DFT results

Experimentally, InP (F-43m) has a static permittivity of 12.4 (300 K). According to PBE0, zinc blende indium phosphide has a static permittivity of 11.8.
Measurements on TiCoSb (F-43m) find a longitudinal speed of sound of 5.699 km/s, a transverse speed of sound of 3.23 km/s (half-Heusler, ceramic) and a Debye temperature of 417 K (half-Heusler, from elastic constants, sound velocity measurement). At the BEEF-vdW level, half-Heusler titanium cobalt antimonide in F-43m shows a longitudinal speed of sound of 5.66 km/s, a transverse speed of sound of 3.17 km/s and a Debye temperature of 407 K.
Measurements on Ti2GaN (P63/mmc) find a bulk modulus of 189 GPa (powder, synchrotron XRD in a diamond anvil cell to 50 GPa). At the PBEsol level, Ti2GaN in P63/mmc shows a bulk modulus of 172 GPa.
In experiments on BiSbO4 (C2/c), the highest zone-centre phonon is 783 cm⁻¹ (powder, Raman). According to optB86b-vdW, kyawthuite (bismuth antimonate) (remark: without LO-TO splitting) has a top optical phonon of 717 cm-1.
When GeO2 (P42/mnm) is measured, the shear modulus is 150 GPa (tetragonal), the Young's modulus is 378 GPa (tetragonal, isotropic average), the Poisson's ratio is 0.256 (rutile, 293 K, Hill average of single-crystal elastic constants, ultrasonic pulse), the C11 is 337.2 GPa (single crystal, ultrasonics), the C12 is 188.2 GPa (single crystal, ultrasonics) and the C13 is 187.4 GPa (single crystal, ultrasonics). According to r²SCAN, rutile GeO2 in P42/mnm has an isotropic shear modulus of 147 GPa, an isotropic Young's modulus of 370 GPa, an isotropic Poisson's ratio of 0.254, an elastic constant C11 of 325 GPa, an elastic constant C12 of 187 GPa and an elastic constant C13 of 178 GPa.
In the lab, Sn2P2Se6 (P21/c) shows a band gap of 1.73 eV (single crystal). At the HSE06 level, tin selenohypodiphosphate (Sn2P2Se6) in P2_1/c shows a calculated band gap of 1.95 eV.
Measurements on BaY2ZnO5 (Pnma) find a static permittivity of 15.4 (ceramic, microwave frequency). At the B3LYP level, BaY2ZnO5 in Pnma shows a static permittivity of 21.8.
According to revPBE, Sr3Cu2Sc2O5S2 in I4/mmm has an energy of formation of -2.28 eV/atom.
In experiments on ZrSi2 (Cmcm), a = 3.706, b = 14.735, c = 3.672 Å (diffraction, on the paper's own axes). According to r²SCAN0, ZrSi2 in Cmcm has a lattice constant a of 3.678 Å, a lattice constant b of 14.775 Å and a lattice constant c of 3.644 Å.
In the lab, SrO (Fm-3m) shows a refractive index of 1.87 (at 589.3 nm, 293 K). At the PBE0 level, rock salt strontium oxide (remark: of the electrons alone, at long wavelengths) shows a refractive index of 1.83 and a birefringence of 0.000.
At the LAK level, Cs2Hg3I8 in Cm shows a calculated least direct gap of 2.04 eV.
As measured, CsF (Fm-3m) has a static permittivity of 7.27 (4.2 K). At the r²SCAN level, rock salt cesium fluoride shows a static permittivity of 8.4.
Measurements on PrNi5 (P6/mmm) find a Debye temperature of 230 K (hexagonal). At the optB86b-vdW level, PrNi5 in P6/mmm shows a longitudinal speed of sound of 5.26 km/s, a transverse speed of sound of 2.77 km/s and a Debye temperature of 382 K.
At the AFQMC level, beta-sodium borohydride in P4_2/nmc (on the r2SCAN structure) (remark: in a supercell of 24 atoms, carried to the infinite crystal by the RPA) shows a volume of 8.8 Å³/atom.
According to optB88-vdW, defect chalcopyrite mercury thiogallate in I-4 has an energy of formation of -0.58 eV/atom.
In the lab, ZrPd3 (P63/mmc) shows a volume of 15.74 Å³/atom (diffraction). According to r²SCAN+rVV10, D024 ZrPd3 has a volume of 15.8 Å³/atom.
At the LDA level, ZrS3 in P21/m (remark: the highest of several in any direction) shows a LO phonon at Γ of 509 cm⁻¹.
At the r²SCAN+rVV10 level, hydrogen trititanate (Ti3O5(OH)2) in C2/m shows an energy of formation of -2.71 eV/atom.
Experiment gives CdTe (F-43m) a static permittivity of 10.2 (zincblende, 300 K). According to revPBE+D3, zinc-blende CdTe in F-43m has a static permittivity of 11.1.
Experiment gives K2SO4 (Pnma) a volume of 15.52 Å³/atom (296 K, diffraction). According to RPBE, beta-potassium sulfate has a volume of 18.0 Å³/atom.
Experiment gives CdSiAs2 (I-42d) a = 5.884, c = 10.882 Å (chalcopyrite, 298 K). At the RPBE level, chalcopyrite CdSiAs2 in I-42d shows a lattice constant a of 6.040 Å and a lattice constant c of 11.172 Å.
When Ti4Ni2O (Fd-3m) is measured, the volume is 12.98 Å³/atom (diffraction). At the PBE level, Ti4Ni2O in Fd-3m shows a volume of 13.0 Å³/atom.
At the PBEsol level, HfAu2 in I4/mmm shows an energy of formation of -0.61 eV/atom.
According to vdW-DF2, CaZn2N2 in P-3m1 has an energy of formation of -0.44 eV/atom.
According to r²SCAN, sanmartinite (zinc tungstate) has a highest phonon at Γ with LO-TO splitting of 911 cm⁻¹.
As measured, InN (P63mc) has a C33 of 265 GPa (film, grazing-incidence inelastic x-ray scattering), a C44 of 55 GPa (film, grazing-incidence inelastic x-ray scattering) and a C66 of 58 GPa (film, grazing-incidence inelastic x-ray scattering). At the rVV10 level, wurtzite InN in P63mc shows an elastic constant C33 of 204 GPa, an elastic constant C44 of 45.1 GPa and an elastic constant C66 of 51.9 GPa.
When Ba3Ho2P4S16 (Pbcn) is measured, a = 19.088, b = 10.248, c = 12.565 Å (293 K, diffraction, on the paper's own axes). At the vdW-DF2 level, Ba3Ho2P4S16 in Pbcn shows a lattice constant a of 19.705 Å, a lattice constant b of 10.549 Å and a lattice constant c of 12.967 Å.
In experiments on TbFeO3 (Pnma), the electronic permittivity is 4.79 (orthorhombic perovskite, single crystal, along b, 300 K, infrared reflectivity fit). At the B3LYP level, terbium orthoferrite (TbFeO3) in Pnma shows an electronic permittivity of 5.32.
Experiment gives Ni3P (I-4) a = 8.954, c = 4.386 Å (tI32). At the optB86b-vdW level, tetragonal trinickel phosphide shows a lattice constant a of 8.914 Å and a lattice constant c of 4.351 Å.
In experiments on Dy2O3 (Ia-3), the band gap is 4.9 eV. At the HISS level, C-type dysprosium oxide (on the r2SCAN structure) (remark: 4f levels left out) shows a calculated band gap of 6.26 eV.
Measurements on NaI (Fm-3m) find a highest zone-centre phonon of 115 cm⁻¹ (film, far-infrared transmission). According to rVV10, sodium iodide (NaI) in Fm-3m (remark: without LO-TO splitting) has a top optical phonon of 119 cm-1.
When Na2ZnGe2S6 (Cc) is measured, the band gap is 3.25 eV. According to LAK, Na2ZnGe2S6 in Cc has a calculated least direct gap of 2.99 eV.